Simulation summary

We ran DFT (PBEsol) on orthorhombic VTaNbC$_{3}$ (space group #44) and found that its density of states N(E) averaged over approximately E$_{F}$ ± 0.2 eV is 0.436 states/eV per atom, its G$_{Hill}$ is 213.9 GPa, its Young's modulus E in the Hill approximation is 525.5 GPa, its direction-averaged Drude plasma frequency is 6.154 eV, its orientationally averaged ρλ figure of merit is 7.830 10⁻¹⁶ Ω m² and its Poisson's ratio (Voigt–Reuss–Hill average) is 0.229.
We ran PET-MAD-S 1.6 (machine-learned potential) on Hf2N2S (space group P63/mmc) and found that its ΔE$_{f}$ is -2.03 eV/atom.
When trigonal LaIn$_{2}$Ge$_{2}$ (space group #164) is calculated with DFT (PBEsol), the cell volume per atom is 25.3 A^3/atom.
We ran r2SCAN+D3(BJ)-ATM on orthorhombic SrCaRh$_{2}$Sn$_{2}$ (space group #74) and found that its cell volume per atom is 24.2 A^3/atom.
When spinel CdIn$_{2}$O$_{4}$ (-1.2% biaxial strain in the (111) plane) is calculated with MACE-MPA-0 (machine-learned potential) (remark: without LO-TO splitting), the top zone-centre optical mode is 583 1/cm.
When orthorhombic MgPd$_{5}$ (space group #65) (at 4.5 GPa) is calculated with DFT (PBEsol) (remark: without LO-TO splitting), the top zone-centre optical mode is 286 1/cm.
When hexagonal MgIrP (space group #187) is calculated with optB88-vdW, the theoretical electronic band gap is 0.00 eV.
When R-Nb2O5 (space group C2/m) (+2% uniaxial strain along [010]) is calculated with MACE-MPA-0+D3(BJ) (machine-learned potential), the cell volume per atom is 14.6 A^3/atom. Experiment gives unstrained Nb2O5 (C2/m) a volume of 14.64 Å³/atom (diffraction).